Crystal; Space group; Theory; Result; experiment
alpha-Sn; -; BEEF-vdW; "G_iso 19.2 GPa; isotropic modulus of elasticity E 48.1 GPa; ν (polycrystalline) 0.254; elastic stiffness constant C11 50.6 GPa; elastic stiffness constant C12 23.6 GPa; elastic stiffness constant C13 23.6 GPa"; "C11 = 69 GPa (semiconducting form), C12 = 29.3 GPa (gray tin); Sn (I41/amd): Poisson's ratio = 0.36; Sn (β (tetragonal), I41/amd): Young's modulus = 44 GPa; Sn (β, I41/amd): shear modulus = 18.4 GPa (293 K)"
zinc-blende ZnSe; F-43m; HSE06+D3; "G_iso 29.7 GPa; isotropic modulus of elasticity E 78.0 GPa; ν (polycrystalline) 0.312; elastic stiffness constant C11 92.9 GPa; elastic stiffness constant C12 57.1 GPa; elastic stiffness constant C13 57.1 GPa"; shear modulus = 29.1 GPa, Young's modulus = 70 GPa (polycrystal, CVD), Poisson's ratio = 0.28 (zinc blende), C11 = 81 GPa (cubic ZnS structure), C12 = 46.2 GPa
BaV6O11; P6_3/mmc; AM05; "G_iso 91.6 GPa; isotropic modulus of elasticity E 236 GPa; ν (polycrystalline) 0.288"; -
monoclinic ZrO2; P21/c; r2SCAN+D4; "G_iso 92.6 GPa; isotropic modulus of elasticity E 237 GPa; ν (polycrystalline) 0.281; elastic stiffness constant C11 314 GPa; elastic stiffness constant C12 175 GPa; elastic stiffness constant C13 79.7 GPa"; shear modulus = 96.5 GPa (monoclinic), Young's modulus = 244 GPa (monoclinic, polycrystal, extrapolated to zero porosity), Poisson's ratio = 0.3 (monoclinic, ceramic)